DFT results

Compound  Space group  Case  Functional  Remark  Incompressibility [GPa]  lab value
cubic NbWMo2  Fm-3m  -  PET-MAD-S 1.6 (machine-learned potential)  -  182  -
cubic scandium arsenide  Fm-3m  cell parameters taken from YAs  GGA-PBE  -  38  -
trigonal ordered Hg0.5Zn0.5S  P3m1  -  PET-OMAD-S (machine-learned potential)  -  65  -
beta′-AgZn  -  -  GGA-PBEsol  doubtful  116  -
orthorhombic LuZnSn  Ima2  -  SevenNet-0 (machine-learned potential)  doubtful: it relaxed to a cell whose proportions differ from the given one's by over 8%  64  -
B20 cobalt monosilicide  -  -  PET-OMat-S (machine-learned potential)  -  218  bulk modulus 207 GPa
orthorhombic ordered Mg0.5Zn0.5O  Pmc2_1  -  WC  -  137  -
cubic NaIn3  Pm-3m  -  PET-MAD-S 1.6 (machine-learned potential)  -  32  -
In2SbP  P-4m2  -  WC  -  52  -
cubic La3Sn  Pm-3m  -  MACE-MPA-0 (machine-learned potential)  -  39  -
rhombohedral ordered In0.5Al0.5Sb  R3m  cell parameters taken from InGaSb2  PET-OMat-S (machine-learned potential)  -  43  -
monoclinic MgH2TeO5  C2/c  -  GGA-PBEsol  -  41  -
tetragonal CoPtNi2  P4mm  -  MACE-MPA-0 (machine-learned potential)  -  220  -
monoclinic Mn2AlP  P2_1  -  PET-OMat-S (machine-learned potential)  -  128  -
monoclinic TiPt7Si5Ge3  Pm  -  PET-OMat-S (machine-learned potential)  -  147  -
cubic iron(II) sulfide  Fm-3m  -  PET-OMat-S (machine-learned potential)  not the ground state  82  FeS (troilite, P-62c): bulk modulus 82 GPa (single crystal, diamond-anvil XRD)
orthorhombic HfTiMo2N4  Pmm2  -  SevenNet-0 (machine-learned potential)  -  290  -
La3TlC  Pm-3m  -  GGA-PBEsol  -  61  -
rhombohedral ordered Sc0.6In0.4N  R-3m  -  GGA-PBE  -  183  -
trigonal ordered AlAs0.5Sb0.5  P3m1  -  PET-OMAD-S+D3(BJ) (machine-learned potential)  -  62  -
rhombohedral TiMo3  R-3m  -  GGA-PBEsol  -  236  -
HfPtSi  F-43m  -  MACE-MPA-0 (machine-learned potential)  -  188  -
Cu3Au-type TaIr3  -  -  GGA-PBEsol  -  356  -
TiCuAl  P3m1  -  EAM (force field)  -  89  -